Formula	Space group	System	Theory	Remark	Result	observed
ordered Cd0.5Hg0.5Se	P-4m2	-	GGA-PBEsol	-	K_0 52 GPa	-
L12 Ni3Si	-	under uniaxial strain of +1.6% in the [111] direction, other dimensions fixed	GGA-PBEsol	doubtful	density of states N(E) averaged over approximately E_F ± 0.2 eV 0.466 states/eV per atom	-
YCsTe2	R-3m	-	LDA (VWN)	-	m_e* 0.43 mₑ	-
ZrGa3	I4/mmm	-	GGA-PBE	-	atomic volume 17.6 Å³/atom	volume = 17.21 Å³/atom (diffraction)
SbIn	Pm-3m	in the RhIn lattice	GGA-PBEsol	-	mean nearest-neighbor separation 2.759 Å; average nearest-neighbor distance at the 8-coordinate Sb site 2.759 Å	-
WSiC2	P3m1	-	GGA-PBEsol	-	lowest zone-center optical phonon frequency (negative if imaginary) 57.84 cm⁻¹	-
Al4AsSb3	P-4m2	-	GGA-PBEsol	-	m_e* 0.15 mₑ	-
Al2RhTi	P4/mmm	-	MACE-MPA-0 (machine-learned potential)	-	elastic constant C44 103.5 GPa; Poisson's ratio (Voigt–Reuss–Hill average) 0.343; v_L (polycrystal) 6.336 km/s; polycrystalline transverse sound velocity 3.099 km/s; Debye temperature from elastic wave velocities 421.6 K	-
InBNP	P3m1	-	PET-OMAD-S (machine-learned potential)	without LO-TO splitting	highest-frequency Γ mode without LO–TO splitting 898 cm⁻¹	-
hcp Y	-	-	CHGNet 0.3.0 (machine-learned potential)	-	lowest zone-center optical phonon frequency (negative if imaginary) 46.48 cm⁻¹	-
PbCl2	Fm-3m	-	GGA-PBEsol	doubtful	Grüneisen constant γ at 300 K 2.784	-
ordered Al0.75Ga0.25P	P-43m	-	GFN1-xTB (tight binding)	-	atomic volume 21.7 Å³/atom	-
antifluorite Li2Se	-	-	r²SCAN	-	atomic volume 17.8 Å³/atom	volume = 18.05 Å³/atom (diffraction)
LiI	P6_3mc	shear strain of +4.5% between the [11-20] and [0001] directions	GGA-PBEsol	-	calculated VBM–CBM gap 4.24 eV	LiI (P63mc): optical gap = 6.12 eV (film, exciton spectrum)
hexagonal NbB2	-	6 GPa	GGA-PBEsol	-	volumetric change -1.894 %	-
Mg2BaAs2	C2/m	-	optB88-vdW	-	atomic volume 27.8 Å³/atom	-